{"formula": "BaGe₃O₉Sn", "sg": "P6̄c2", "xc": "SCAN", "calculated band gap [eV]": 3.52}
{"formula": "O₈TiZr₃", "sg": "P2/m", "xc": "HSE06 hybrid DFT", "calculated band gap [eV]": 3.97}
{"formula": "CdLu₄Pd", "sg": "F4̄3m", "case": "on the lattice of Lu4NiCd", "xc": "BLYP", "calculated band gap [eV]": 0.00}
{"formula": "CdMgO₄Zn₂", "sg": "R3m", "case": "+2.25% biaxial strain in the (11-20) plane", "xc": "DFT (PBEsol)", "calculated band gap [eV]": 0.40}
{"formula": "CsCuNa₂Se₂", "sg": "P4mm", "xc": "HSEsol", "calculated band gap [eV]": 1.27}
{"formula": "Al₈CoLu₂", "sg": "P4/mmm", "case": "at 12 GPa", "xc": "DFT-LDA", "calculated band gap [eV]": 0.00}
{"formula": "Ga3P2As", "sg": "P3m1", "xc": "GW (G₀W₀@PBE)", "calculated band gap [eV]": 1.80}
{"formula": "Pb₂SSeTe₂Zn₂", "sg": "P3m1", "xc": "DFT (PBE)", "calculated band gap [eV]": 0.59}
{"formula": "ZrS₂ (zirconium disulfide)", "case": "2D sheet, +1.5% uniaxial strain along a shortest lattice vector, other dimensions held", "xc": "r2SCAN meta-GGA", "calculated band gap [eV]": 1.61}
{"formula": "AlGaNP", "sg": "Cm", "case": "-1% biaxial strain in the (010) plane", "xc": "DFT (PBE)", "calculated band gap [eV]": 0.27}
{"formula": "HfSSi", "sg": "P4/nmm", "xc": "DFT (PBE)", "calculated band gap [eV]": 0.00, "measured": "band gap = 0 eV (PbFCl-type tetragonal, metallic, no gap)"}
{"formula": "AlInN₂", "sg": "P3m1", "case": "+1% biaxial strain in the (0001) plane", "xc": "GW (G₀W₀@PBE)", "calculated band gap [eV]": 1.81, "measured": "Al0.5In0.5N (alloy, wurtzite, P63mc): optical gap = 2.56 eV (film, sputtered on sapphire, degenerate n-type 10^20-10^21 cm-3, Burstein-Moss shifted)"}
{"formula": "HfZrO₄ (HZO)", "sg": "Pc", "case": "-1.5% biaxial strain in the (001) plane", "xc": "BLYP", "calculated band gap [eV]": 4.01}
{"formula": "KAsF₆ (potassium hexafluoroarsenate)", "sg": "R3̄", "xc": "GLLB-SC", "calculated band gap [eV]": 8.82}
{"formula": "cubic barium stannate", "sg": "Pm3̄m", "xc": "GW (G₀W₀@PBE)", "calculated band gap [eV]": 2.64, "measured": "band gap = 2.99 eV (cubic perovskite, single crystal, 298 K, indirect, melt-grown, undoped, optical absorption)"}
{"formula": "O₈SiY₄", "sg": "C2/m", "case": "at 1.5 GPa", "xc": "vdW-DF-C09", "calculated band gap [eV]": 3.38}
{"formula": "Al₄As₇Ga₃", "sg": "R3m", "case": "+1.5% shear strain between [1-100] and [0001]", "xc": "DFT (PBE)", "calculated band gap [eV]": 0.76}
{"formula": "Mg₄S₂SeTe", "sg": "Cmmm", "xc": "HSE06@PBE", "calculated band gap [eV]": 1.77}
{"formula": "HfSiO4", "sg": "F-43m", "case": "-1.2% uniaxial strain along [111]", "xc": "HSE06@PBE", "calculated band gap [eV]": 6.41, "measured": "unstrained HfSiO4 (amorphous): band gap = 6.0 eV"}
{"formula": "AgAl₃Co₂", "sg": "Cm", "case": "at 4.5 GPa", "xc": "WC", "calculated band gap [eV]": 0.00}
{"formula": "C₃GeSn₄", "sg": "P4̄3m", "xc": "WC", "calculated band gap [eV]": 0.00}
{"formula": "In6N5P", "sg": "P3m1", "case": "-1.6% biaxial strain in the (0001) plane", "xc": "DFT (PBEsol)", "calculated band gap [eV]": 0.00}
{"formula": "HSi", "sg": "P3̄m1", "case": "-3% biaxial strain in the (0001) plane, other dimensions held", "xc": "r2SCAN meta-GGA", "calculated band gap [eV]": 2.09}
{"formula": "α-cristobalite GeO2", "sg": "P41212", "case": "+1.6% biaxial strain in the (110) plane, other dimensions held", "xc": "HSE06@PBE", "calculated band gap [eV]": 5.29, "measured": "unstrained GeO2 (amorphous): optical gap = 5.63 eV"}
{"formula": "MoS₄W", "case": "2D sheet", "xc": "HSE06@PBE", "calculated band gap [eV]": 2.29}
{"formula": "RuMo", "sg": "P3m1", "case": "on the lattice of RuNi", "xc": "DFT (PBEsol)", "calculated band gap [eV]": 0.00, "measured": "unstrained Mo0.5Ru0.5 (alloy): band gap = 0 eV (a metal, no gap)"}
{"formula": "Sr2VNbO6", "sg": "P4/mmm", "xc": "PBE+U", "calculated band gap [eV]": 0.00}
{"formula": "GaS₃Sc", "sg": "P3m1", "case": "at 1.5 GPa", "xc": "GW (G₀W₀@PBEsol)", "calculated band gap [eV]": 2.50}
{"formula": "AlIn₅N₆", "sg": "P4̄m2", "case": "+2.25% biaxial strain in the (001) plane", "xc": "r2SCAN meta-GGA", "calculated band gap [eV]": 0.33}
{"formula": "InAlPSb", "sg": "R3m", "xc": "AM05", "calculated band gap [eV]": 0.00}
{"formula": "Fe₂S₃ (ferric sulfide)", "sg": "R3̄c", "case": "+3% uniaxial strain along [0001]", "xc": "DFT (PBEsol)", "calculated band gap [eV]": 0.00}
{"formula": "GeSb2Te4", "sg": "I-4m2", "case": "at 2 GPa", "xc": "mBJ", "calculated band gap [eV]": 0.00}